PBE+D3 predicts that the (110) surface of zinc-blende GaP [F-43m] (3.8 Å film) has an ionization potential (IP) of 5.55 eV. Experiment gives the (110) surface of GaP (F-43m) an ionisation energy of 5.95 eV ((110) face).
revPBE+D3(BJ) predicts that the (010) surface of BeZn2S2Se [Imm2] (11.1 Å film) has an ionization potential (IP) of 5.68 eV.